Compound	Space group	System	Method	Remark	net magnetization [μB/atom]	experiment
NiCu	P3m1	-	rSCAN	-	0.29	-
CrSn	P2_12_12_1	-	PBEsol	-	0.00	-
CuFeO2 (copper(I) ferrite)	C2/m	+2.4% biaxial strain in (001), no Poisson relaxation	PBEsol	-	0.00	unstrained CuFeO2 (delafossite, rhombohedral, R-3m): saturation moment per atom = 1.25 μB (powder, in a saturating field, 8 K, pulsed-field magnetization)
Mn2C	Pnnm	++−− spin pattern	LDA	-	0.00	-
Pt2Co5Ni3	P3m1	under an applied pressure of 20 GPa	r2SCAN	-	1.17	-
Mn3CoPtNi7	Pmm2	-	HSE06	-	1.55	-
KMnOSe	P4/nmm	-	BEEF-vdW	not the ground state	1.00	-
YMn2GeSi	I4mm	-	PBEsol	-	0.71	-